Experiment gives Pd (fcc, Fm-3m) a mean surface energy of 2.1 J/m².
Q: What does RPBE give for a (111) slab of palladium (Pd) (4.5-Å-thick slab) (remark: doubtful: it includes the strain energy of another functional's geometry)?
A: The surface energy per unit area is 1.03 J/m2.

When MoTe2 (1T' (monoclinic), P21/m) is measured, the work function is 4.5 eV (film, UPS).
Task: estimate the r2SCAN result for a sheet of MoTe2 (P21/m) (2 layers).
Answer: electron work function 4.57 eV